Experimentally, AcOBr (P4/nmm) has a volume of 22.62 Å³/atom (diffraction). When AcOBr (space group P4/nmm) is calculated with vdW-DF3-opt2, the volume is 22.9 Å³ per atom. When cubic Mo1 O3 Rb1 (space group No. 221) is calculated with r²SCAN, the volume is 12.5 Å³ per atom. We ran r²SCAN on monoclinic Cu1 Ni1 O2 (space group No. 15) and found that its volume is 9.4 Å³ per atom. When tetragonal Ba2 Fe1 O6 Ti1 (space group No. 139) is calculated with r²SCAN+U, the volume is 12.7 Å³ per atom.